Computed values

1. Pb₃S₂Se (space group P3̄m1): BLYP (remark: doubtful) electron effective mass 0.14 m_e
2. FeNiB, (010)-oriented film, ~8 Å thick ({100} of the parent tetragonal lattice): r²SCAN DOS near E_F (about ±0.2 eV) 0.487 states/eV per atom, spin polarization P close to the Fermi level -54.02 %, maximum local spin moment 2.756 μB
3. InAl₂P₃ (space group P3m1): GGA-PBEsol length of lattice vector a 3.959 angstrom, lattice parameter c 9.711 angstrom
4. Ba₂YInSe₅ (space group Cmc2₁): GGA-PBEsol V/N 29 Å³/atom; vs experiment: volume 29.37 Å³/atom (153 K, diffraction)
5. Al₆As₅Sb (space group P3m1): GGA-PBE computed largest energy gap near the Fermi level 0.652 eV, computed energy separation between the highest filled and lowest empty states 0.652 eV
6. ullmannite (nickel antimony sulfide): LDA DOS near E_F (about ±0.4 eV) 0.476 states/eV per atom
7. calcite-type gallium borate (space group R3̄c), point defect Cd(B), site fraction 1/8: GGA-PBE net spin magnetic moment per cell 1 μB, maximum local spin moment 0.186 μB
8. Mo₃WS₄Se₄ (space group R3m), isolated sheet, 1-layer: r²SCAN+D3(BJ) (remark: doubtful) VBM depth below vacuum 5.4 eV
9. B₅P₃As₂ (space group R3m), neutral point defect Liᵢ, pure-element reservoirs, 40-atom supercell: r²SCAN E_f 1.7 eV
10. boron nitride (BN) (space group P6̄m2): r²SCAN (remark: doubtful: it includes the strain energy of another functional's geometry) formation energy -1.4 eV per atom; vs experiment: BN (phase not stated): formation enthalpy -59.97 kcal/mol (298 K, crystalline, fluorine bomb calorimetry)
11. Cd2AsCl (space group R3m), (11-20) surface, 6.6 Å film: PBE+D3(BJ) conduction band minimum below the vacuum level 4.0 eV
12. CdMg₃SeTe₃ (space group Pmm2), neutral point defect V(Mg) (next to 4 Te), 32 atoms per supercell: GGA-PBEsol (remark: doubtful) net spin magnetic moment per cell 0.245 μB, maximum local spin moment 0.042 μB
13. CdCl2-type cobalt chloride (space group R3̄m), isolated sheet, 2 monolayers: LDA cleavage energy E_cl 0.2 J m-2
14. CdZnS₂ (space group P3m1), (112̄0) surface, 5.9 Å thick: PBE0@PBE computed E_g (direct) 4.077 eV
15. nickel orthosilicate spinel, point defect Bi(Ni), site fraction 1/8: GGA-PBE computed largest energy gap near the Fermi level 0.868 eV, computed energy separation between the highest filled and lowest empty states 0.000 eV
16. Cs2AgInBr2Cl4 (space group I4/mmm): PBE+D3(BJ) V/N 31 Å³/atom
17. cristobalite-type germanium dioxide (space group P4₁2₁2), (001) surface, 5.4 Å thick: GGA-PBEsol average nearest-neighbor distance 1.722 angstrom, distance between the top and bottom atomic planes of the slab 4.987 angstrom, shortest nearest-neighbor distance 1.655 angstrom
18. Al4PAsSb2 (space group R3m), (11-20) surface, 4.2 Å film: GGA-PBE VBM depth below vacuum 5.4 eV
19. Ge₄SSeTe₂ (space group Cm), (010) surface, 4.0 Å thick: GGA-PBEsol specific surface energy 0.3 J m-2
20. BaPbZr₂O₆ (space group Pmm2): SevenNet-0 (machine-learned potential) formation energy -2.9 eV per atom
21. beta-tin nitride, (0001) surface, 8.6 Å thick: r²SCAN conduction band minimum below the vacuum level 5.6 eV
22. magnesium titanate (MgTiO₃) (space group C2/m), neutral point defect V(O) (4-fold site), 30 atoms per supercell: r²SCAN average nearest-neighbor outward relaxation at the defect site 0.039 angstrom, largest atomic shift in the host crystal 0.101 angstrom
23. CrMnB2 (space group Amm2), neutral Cr vacancy, 24-atom cell: GGA-PBEsol DOS near E_F (about ±0.4 eV) 0.815 states/eV per atom, spin polarization P close to the Fermi level 27.52 %, net spin magnetic moment per cell 8.472 μB, maximum local spin moment 1.321 μB
24. Hf₂WTiO₈ (space group Cmmm), neutral point defect V(Hf), pure-element reservoirs, 24-atom supercell: GGA-PBE (remark: doubtful: it includes the strain energy of another functional's geometry) E_f 4.0 eV